Experiment gives LuPd3 (Pm-3m) a volume of 16.35 Å³/atom (diffraction). Calculations on LuPd3 in Pm-3m with DFT-HSE06 yield a V/N of 17 Å3/atom.
In experiments on LaOBr (P4/nmm), the volume is 21.31 Å³/atom (diffraction). With r2SCAN+D3, we obtain for tetragonal lanthanum oxybromide (LaOBr) in P4/nmm, #129 a V/N of 21 Å3/atom.
In experiments on CrC6O6 (Pnma), the volume is 15.90 Å³/atom (diffraction). Calculations on orthorhombic hexacarbonylchromium (CrC<sub>6</sub>O<sub>6</sub>) in Pnma, #62 with LAK yield a V/N of 14 Å3/atom.
Experiment gives MnSe2 (Pa-3) a volume of 22.02 Å³/atom (diffraction). Calculations on pyrite-type manganese diselenide with HSEsol yield a V/N of 22 Å3/atom.
Measurements on Cu3SbSe4 (I-42m) find a volume of 22.59 Å³/atom (diffraction). With revPBE, we obtain for Cu3SbSe4 in I-42m a V/N of 24 Å3/atom.
Experiment gives Nd2Te3 (Pnma) a volume of 31.72 Å³/atom (153 K, diffraction). With HSEsol, we obtain for orthorhombic neodymium(III) telluride (Nd<sub>2</sub>Te<sub>3</sub>) in Pnma, #62 a V/N of 32 Å3/atom.
Experimentally, La2O3 (Ia-3) has a volume of 18.62 Å³/atom (diffraction). Calculations on C-type lanthana with revTPSS yield a V/N of 18 Å3/atom.
Experiment gives NiGa (Pm-3m) a volume of 12.02 Å³/atom (diffraction). With rVV10, we obtain for B2 NiGa in Pm-3m a V/N of 13 Å3/atom.